K2YRuO6 in Fm-3m; SG4; V/N: 13.8 Å³/atom
scheelite-type ScVO4 in I41/a, +1.5% biaxial strain in the (001) plane; DFT (PBEsol); V/N: 10.4 Å³/atom; vs experimental value: unstrained ScVO4 (I41/amd): volume = 11.79 Å³/atom (296 K, diffraction)
HfZrNiS$_{4}$ in Cm; AM05+U; V/N: 18.2 Å³/atom
Cu3Au-type HfPt$_{3}$, biaxially strained by -1.5% in the (001) plane; DFT (r2SCAN); V/N: 15.8 Å³/atom; vs experimental value: unstrained HfPt3 (P63/mmc): volume = 15.83 Å³/atom (diffraction)
ordered Cd$_{0.375}$Zn$_{0.625}$S in P3m1; DFT (PBEsol); V/N: 21.2 Å³/atom
Ta$_{2}$WCu in Fm$\bar{3}$m; PET-OMat-S (machine-learned potential); V/N: 16.4 Å³/atom
NaBiS$_{2}$ in Pm; r2SCAN+rVV10; V/N: 23.6 Å³/atom
In2Al2N3As in Cmm2; DFT (r2SCAN); V/N: 15.4 Å³/atom
PdPtSb in F$\bar{4}$3m; DFT (r2SCAN); V/N: 19.8 Å³/atom
InAlBP$_{3}$ in Cm; DFT (r2SCAN); V/N: 18.6 Å³/atom
SrZnP in C2/m; DFT (PBEsol); V/N: 22.9 Å³/atom
CaLaCd$_{2}$Si$_{2}$ in Imm2; hybrid DFT (HSE06); V/N: 24.4 Å³/atom
AgCuGa$_{2}$Te$_{3}$S in Cm; DFT (PBEsol); V/N: 25.8 Å³/atom
ordered AlP$_{0.8}$As$_{0.2}$ in I$\bar{4}$; PET-OMat-S (machine-learned potential); V/N: 21.4 Å³/atom
Ir$_{3}$Cu in R$\bar{3}$m; DFT (PBEsol); V/N: 13.5 Å³/atom
MgTe in P42/mnm; PET-OMAD-S (machine-learned potential); V/N: 34.8 Å³/atom; vs experimental value: MgTe (P63mc): volume = 32.42 Å³/atom (diffraction)
Rh$_{3}$Zn in Pmmm; rev-vdW-DF2; V/N: 13.8 Å³/atom
ordered Ba$_{0.5}$Sr$_{0.25}$Ca$_{0.25}$ in Cmmm; DFT (PBEsol); V/N: 51.4 Å³/atom
ordered Ga$_{0.5}$Al$_{0.5}$BN$_{2}$ in R3m, under 9 GPa; DFT (PBEsol); V/N: 8.1 Å³/atom
CaLaPtCu in P3m1; DFT (r2SCAN); V/N: 25.2 Å³/atom
TiPt2Ni in I-4m2; hybrid DFT (HSE06); V/N: 13.9 Å³/atom
BaSr3Zn2 in P4mm, +2% uniaxial strain along [001]; DFT (r2SCAN); V/N: 39.4 Å³/atom
Pd$_{2}$In$_{3}$ in P$\bar{3}$m1, uniaxially strained by -1% along [11$\bar{2}$0]; PET-OMat-S (machine-learned potential); V/N: 20.7 Å³/atom
CrB-type NbB in Cmcm; PET-OMat-S (machine-learned potential); V/N: 11.6 Å³/atom; vs experimental value: volume = 11.39 Å³/atom (diffraction)
ordered ZnS$_{0.4}$Se$_{0.4}$Te$_{0.2}$ in R3m; HISS; V/N: 22.5 Å³/atom
K$_{2}$GaF$_{5}$ in P4/mmm; PET-MAD-S 1.6 (machine-learned potential); V/N: 16.8 Å³/atom
CsKBr2 in R-3m; DFT-LDA; V/N: 37.5 Å³/atom
CdSnO3 in R3c; WC; V/N: 12.7 Å³/atom
TaMoPt$_{2}$ in Cmmm; MS-B86bl; V/N: 15.4 Å³/atom
AgCuIn4 in P4/mmm; DFT (r2SCAN); V/N: 22.4 Å³/atom
ordered In$_{0.8}$Al$_{0.2}$P$_{0.8}$As$_{0.2}$ in Imm2, biaxially strained by +1.5% in the (010) plane; PET-OMAD-S (machine-learned potential); V/N: 25.3 Å³/atom
Pt$_{2}$CoNiCu$_{2}$Al$_{4}$ in Cm; HISS+SOC (remark: doubtful: the cells may be in different spin or electronic states, so their differences needn't come from the stated change); V/N: 14.6 Å³/atom